crystal  space group  case  theory  atomic volume [Å^3/atom]  experimental value
In4N3Cl3  No. 8  -1% biaxial strain parallel to (001)  PBE  22.1  -
Zn2SiO4  I-42d  -2% biaxial strain in the (001) plane  PBEsol  11.1  unstrained Zn2SiO4 (R-3): volume = 12.42 Å³/atom (diffraction)
CaCdF4  P4/mmm  -0.8% biaxial strain in the (100) plane  LDA  12.7  -
tetragonal AIS  -  -  r²SCAN  24.6  volume = 24.16 Å³/atom (diffraction)
PbFCl-type BaFBr  -  -  r²SCAN  25.4  volume = 25.20 Å³/atom (diffraction)
PbGe7  No. 156  -  GFN1-xTB (tight binding)  26.2  -
B2 AuMg  Pm-3m  +1.2% uniaxial strain along [001]  EAM (force field)  19.1  unstrained AuMg (Pm-3m): volume = 17.31 Å³/atom (diffraction)
B2 CoTi  -  -  PBE  13.3  -
Sc2AlBN4  P3m1  at 8 GPa  PBEsol  10.8  -
PbSiBi2  No. 160  -  PET-MAD-S 1.6 (machine-learned potential)  30.8  -
In2AlN3  No. 44  -  SevenNet-l3i5+D3(BJ) (machine-learned potential)  13.8  -
YZrS2  No. 166  under 6 GPa pressure  PBE  18.5  -
GeSiSb2Cl2  Pmm2  -  r2SCAN+D3(BJ)  29.5  -
HfZrTi2S8  No. 10  -  optB88-vdW  21.0  -
TiW  No. 65  +1.6% biaxial strain parallel to (010)  MACE-MPA-0 (machine-learned potential)  16.3  -
epsilon-iron monosilicide  -  -2% biaxial strain parallel to (111)  SevenNet-l3i5 (machine-learned potential)  10.8  -
ZrAg5Sn2  No. 25  -  PBEsol  18.8  -
Sn2Ge2C  No. 8  -  vdW-DF-C09  22.4  -
Cs2Pb2Br3I3  No. 47  under 1 GPa pressure  SevenNet-0 (machine-learned potential)  45.6  -
ScYGa2O6  No. 155  under 4.5 GPa pressure  PBE  10.9  -
Mn3PtN  No. 166  under 4 GPa pressure  SevenNet-0 (machine-learned potential)  11.9  Mn3PtN (Pm-3m) at ambient pressure: volume = 12.53 Å³/atom (diffraction)
Ti3MoCN3  Amm2  -3% biaxial strain in the (001) plane  GFN1-xTB (tight binding)  9.4  -
NaTiNBr  No. 160  -1.5% biaxial strain parallel to (0001)  AM05  15.7  -
InGaP2  No. 156  -  PBE  23.6  -
SnGeSe4  No. 82  +1.5% biaxial strain parallel to (001)  PBE  32.5  -
NbW3Se8  No. 25  -2% biaxial strain parallel to (010)  LDA  19.2  -
WMo3Se4Te4  No. 6  +2.25% biaxial strain parallel to (001)  rev-vdW-DF2  23.8  -
GaAlAsSb  No. 156  -  SevenNet-0+D3(BJ) (machine-learned potential)  25.7  -
Y2ScInN4  No. 8  +1% biaxial strain parallel to (001)  PBEsol  13.3  -
Ge3SnS2Te2  No. 123  under 0.5 GPa pressure  PET-OMAD-S (machine-learned potential)  23.9  -
rock salt vanadium monocarbide  No. 225  -0.8% biaxial strain parallel to (001)  PET-MAD-S 1.6 (machine-learned potential)  8.8  unstrained VC (Fm-3m): volume = 9.14 Å³/atom (diffraction)
CaCH2O3Cl  No. 12  -  SevenNet-l3i5 (machine-learned potential)  12.3  volume = 11.88 Å³/atom (diffraction)